Calculated properties

Ba4SrO5 in I4/m
functional: r2SCAN meta-GGA
cell volume per atom: 20.5 Å³/atom

BaPtSi in P2$_1$3
functional: r2SCAN meta-GGA
cell volume per atom: 24.8 Å³/atom

RbAuTe in P6$_3$/mmc
functional: r²SCAN+rVV10
cell volume per atom: 32.8 Å³/atom
experiment: volume 32.81 Å³/atom (diffraction)

β-SbO2 in C2/c
functional: r2SCAN meta-GGA
cell volume per atom: 12.9 Å³/atom
experiment: volume 12.66 Å³/atom (diffraction)

Hf3Te4 in P63/m
functional: r2SCAN meta-GGA
cell volume per atom: 29.2 Å³/atom

CuAl2-type Ta2Ni in I4/mcm
functional: r2SCAN meta-GGA
cell volume per atom: 15.4 Å³/atom
experiment: volume 15.55 Å³/atom (diffraction)

ScIr$_2$Si$_2$ in I4/mmm
functional: r2SCAN meta-GGA
cell volume per atom: 15.6 Å³/atom

CuGaSnSe$_4$ in I-4
functional: r²SCAN+rVV10
cell volume per atom: 24.5 Å³/atom

YAuS$_2$ in R-3m
functional: HSE06 hybrid DFT
cell volume per atom: 26.9 Å³/atom

Na4LiH5 in Immm
functional: r2SCAN meta-GGA
cell volume per atom: 12.7 Å³/atom

SrTe$_2$ in I4/mcm
functional: r²SCAN+U+rVV10
cell volume per atom: 34.5 Å³/atom

ZrSbSe in Immm
functional: HSE06+D3
cell volume per atom: 21.9 Å³/atom

CaIr$_2$Ge$_2$ in I4/mmm
functional: r2SCAN meta-GGA
cell volume per atom: 17.9 Å³/atom

Ba(BF4)F in Pmn21
functional: r2SCAN meta-GGA
cell volume per atom: 13.6 Å³/atom

Gd$_2$Zr$_2$O$_7$ in Fd-3m
functional: r2SCAN meta-GGA
cell volume per atom: 13.4 Å³/atom

Mg$_3$MnTe$_4$ in Pmn2$_1$
functional: r2SCAN meta-GGA
cell volume per atom: 33.3 Å³/atom